Computed values

We ran DFT (LDA) on trigonal Zr2PdCu3Al2 (P3m1) and found that its density of states N(E) averaged over approximately EF ± 0.2 eV is 0.420 states/eV per atom. When In2C3P6 (Cmmm) is calculated with SevenNet-0 (machine-learned potential) (remark: doubtful: it relaxed to a cell whose proportions differ from the given one's by over 8%), the formation enthalpy is 0.64 eV atom⁻¹. We ran GFN1-xTB (tight binding) on TiPt8 (I4/mmm) (-2% uniaxial strain along [110]) and found that its ΔE vs. the undeformed cell is 1.407 meV/atom and its σ (uniaxial, tension positive) is -1.367 GPa. When trigonal ordered In0.5Ga0.5P (P3m1) ((0001) biaxial strain, ε = +1.5%) is calculated with DFT (r2SCAN), the hole effective mass (harmonic mean over directions) is 0.224 m_e, the ΔE vs. the undeformed cell is 5.073 meV/atom and the avg. in-plane stress (+ = tension) is 2.370 GPa. When monoclinic CaMg5Se6 (C2/m) is calculated with hybrid DFT (HSE06), the shortest Se–neighbor distance in the first coordination shell is 2.658 Å and the distance from Se to its farthest first-shell neighbor is 2.882 Å. When monoclinic HfTiS3Se (Cm) (shear strain of +3.6% between the [001] and [010] directions) is calculated with HSE06+D3, the calculated band-gap energy is 0.81 eV. When tetragonal SnZn4Se5 (I4/mmm) (15 GPa) is calculated with PET-MAD-S 1.6 (machine-learned potential), the V/N is 17.6 Å³/atom. We ran DFT-PBEsol on orthorhombic Ta3Cu5 (Cmmm) (using the Ta3Co5 cell parameters) and found that its density of states N(E) averaged over approximately EF ± 0.2 eV is 0.746 states/eV per atom. We ran DFT (r2SCAN) on monoclinic FeSeO (P2_1/c) ((100) biaxial strain, ε = +1.2%) and found that its V/N is 12.2 Å³/atom. We ran PBEsol+DMFT on monoclinic FeCo4Ni8 (C2/m) (2 GPa) and found that its max. long-lived d moment (PM state) is 2.178 Bohr magnetons and its max. instantaneous d moment is 2.548 Bohr magnetons. When tetragonal Sc5AuAg4 (P4/mmm) is calculated with SCAN, the density of states N(E) averaged over approximately EF ± 0.2 eV is 0.687 states/eV per atom. When monoclinic InAlTeS2 (Cm) is calculated with HSE06+D3(BJ) (remark: doubtful: it includes the strain energy of another functional's geometry), the formation enthalpy is -0.75 eV atom⁻¹. We ran r2SCAN+D4 on triclinic C16H30Si2 (P-1) (1 GPa) (remark: doubtful) and found that its electron effective mass m* is 5.02 m_e. We ran DFT (r2SCAN) on Rh3Pt4 (Immm) (+1.2% uniaxial strain along [001]) and found that its unit-cell parameter a is 2.742 Å, its lattice constant b is 3.856 Å, its c-axis lattice parameter is 19.49 Å, its mass density is 17.56 g cm⁻³, its average nearest-neighbor distance is 2.737 Å and its shortest Rh–neighbor distance in the first coordination shell is 2.735 Å. We ran hybrid DFT (HSE06) on wolframite indium niobate and found that its V/N is 12.0 Å³/atom. As measured, it has a volume of 11.96 Å³/atom (diffraction). When monoclinic In2AlPN4 (Pm) is calculated with DFT (r2SCAN), the average distance from the P site to its 2 nearest neighbors is 1.610 Å.